Q: What does revPBE give for PdPt$_{3}$Ge$_{2}$Si$_{2}$ [Pm] (biaxially strained by -1.2% in the (001) plane)?
A: The DOS within ~0.2 eV of E$_{F}$ is 0.273 states/eV per atom.

Q: What does PET-MAD-S 1.6 (machine-learned potential) give for CaIrO3-type NaMgF$_{3}$ (relaxed from Cmc2_1)?
A: The Hill-averaged shear modulus G$_{H}$ is 38.43 GPa, the Hill-averaged Young's modulus is 97.99 GPa, the relative energy E$_{rel}$ (reference: Pnma structure) is 27.32 meV per atom, the polycrystalline Poisson's ratio ν (Hill average) is 0.275, the speed of sound (longitudinal, polycrystalline) is 6.232 km/s and the polycrystalline transverse sound velocity is 3.471 km/s.
When NaMgF3 (Pnma) is measured, the shear modulus is 46.7 GPa (single crystal, Brillouin spectroscopy).

Q: What does HSE06 give for Ba$_{2}$Mn$_{3}$As$_{2}$O$_{2}$ [I$\bar{4}$m2]?
A: The calculated VBM–CBM gap is 0.00 eV.

Task: estimate the PBE result for WTiO4 [Cmmm] (-2.4% uniaxial strain along [001]).
Answer: a-axis length 6.732 angstrom, cell length b 6.976 angstrom, lattice parameter c 2.806 angstrom, density 7.453 g/cm^3, mean NN distance 1.990 angstrom and d$_{min}$(O–first shell) 1.972 angstrom

Q: What does RPBE give for KRbSn$_{2}$O$_{3}$ [R$\bar{3}$m] (remark: doubtful: it includes the strain energy of another functional's geometry)?
A: The formation energy from the elements is -1.29 eV atom⁻¹.

Task: estimate the PBE result for AuCoPtSn [F-43m].
Answer: formation energy from the elements 0.07 eV atom⁻¹

Q: What does PBE give for LaGa$_{2}$ [P6/mmm]?
A: The ab-plane ρ × λ is 16.05 10⁻¹⁶ Ω m² and the c-axis resistivity scaling figure of merit (ρ$_{0λ}$) is 21.33 10⁻¹⁶ Ω m².

Task: estimate the r²SCAN result for a sheet of WMoTe4 (+0.8% biaxial strain in its plane).
Answer: strain energy E$_{s}$ 1.587 meV per atom and average in-plane stress σ$_{2D}$ (+ tensile, − compressive) 0.855 N/m

Task: estimate the revPBE result for a sheet of WVS4.
Answer: DOS within ~0.2 eV of E$_{F}$ 0.501 states/eV per atom

Task: estimate the LDA result for rutile-type ZrO$_{2}$.
Answer: average volume per atom 12.3 Å3/atom
When ZrO2 (P21/c) is measured, the volume is 11.74 Å³/atom (diffraction).

Q: What does SevenNet-l3i5 (machine-learned potential) give for MoP [P63/mmc] (+3% biaxial strain in the (0001) plane, other dimensions held) (remark: without LO-TO splitting)?
A: The highest optical phonon frequency at Γ is 347 1/cm.
Experiment gives unstrained MoP (P-6m2) a highest zone-centre phonon of 409 cm⁻¹ (single crystal, Raman at room temperature).

Q: What does vdW-DF-cx give for SrCa$_{2}$MgPb$_{2}$ [Pmn2$_{1}$]?
A: The calculated VBM–CBM gap is 0.00 eV.

Task: estimate the PBEsol result for PdCrO2 [C2/m] (-1% biaxial strain in the (001) plane).
Answer: longest O–neighbour distance in the first coordination sphere 2.000 angstrom and strain component in the direction normal to (001) 0.571 %

Task: estimate the MACE-MPA-0 (machine-learned potential) result for IrNiSi$_{2}$ [Pmn2$_{1}$].
Answer: average volume per atom 13.4 Å3/atom

Task: estimate the PBEsol result for CuAu-ordered Ga$_{0.5}$Al$_{0.5}$N ([110], [001] shear strain component = +3%) (remark: without LO-TO splitting).
Answer: highest optical phonon frequency at Γ 692 1/cm

Q: What does PET-OMat-S (machine-learned potential) give for Mn$_{3}$Ru$_{3}$Sn$_{2}$ [P4mm]?
A: The formation energy from the elements is 0.14 eV atom⁻¹.